rhombohedral Al4C3 [R-3m], (11-20) surface, 5.0 Å film | PBE | electron affinity 4.4 eV
AlN | PBE0@PBE | calculated widest gap near the Fermi level 6.372 eV | calculated gap between filled and empty levels 6.372 eV [measured: band gap 6.28 eV]
epsilon-InSe, freestanding sheet, 1L | LDA (VWN) | calculated smallest direct gap 1.597 eV [measured: InSe (P-6m2): optical gap 1.9 eV (film, 2 layers, 300 K, photoluminescence)]
Al<sub>7</sub>Mg [P-6m2] | PBE | volume 17 Å³ per atom
PdRuSi<sub>4</sub> [R-3m], neutral Si antisite on the Ru site, supercell size: 24 atoms, reference: pure elements | PBE | formation energy 1.8 eV
MgZnO2 [P3m1], (11-20) surface, 8.2 Å film | PBEsol | surface energy 1.2 J/m²
cubic Laves phase Al<sub>2</sub>Ce, neutral Ce vacancy defect, simulation box of 24 atoms | PBE | density of states within about 0.4 eV of the Fermi level 1.722 states/eV per atom | spin polarisation near the Fermi level 47.85 % | largest spin moment on one atom 0.709 μB
InAlSbAs [P3m1], (11-20) surface, 19.7 Å film | PBEsol | electron affinity 4.5 eV
Co<sub>2</sub>Rh (001) [Immm], film thickness 3.8 Å | PBEsol | mean distance to the nearest neighbour 2.380 Å | distance between the film's outermost nuclei 2.330 Å | shortest distance between two atoms 2.330 Å
InGa3S4, sheet | HSE06@PBE (remark: doubtful) | electron affinity 3.7 eV
ordered YSc<sub>0.5</sub>Ga<sub>0.5</sub>N<sub>2</sub> [R3m] | PET-OMAD-S (machine-learned potential) | elastic constant C44 77.56 GPa
β-BeO, N substituting for O, dopant: N, 12.5% | LDA | net spin moment of the cell 0.996 μB | largest spin moment on one atom 0.678 μB
LaScSb2O6 [R3m] | LDA (remark: doubtful: it includes the strain energy of another functional's geometry) | formation energy -2.6 eV per atom
delta3-MoN, vanadium substituting for Mo (site 2 of 2), 1-in-16 replacement | PBEsol | lattice constant a 5.669 Å | lattice constant c 5.608 Å | mean distance from the doped site to its 6 nearest neighbours 2.112 Å | change in volume per atom -0.839 %
tetragonal WSi2 [I4/mmm], (110) surface, 11.3 Å film | PBEsol | density of states within about 0.2 eV of the Fermi level 0.474 states/eV per atom
1T-FeCl2 [P-3m1], sheet, 2 layers | rev-vdW-DF2 | cleavage energy 0.2 J/m²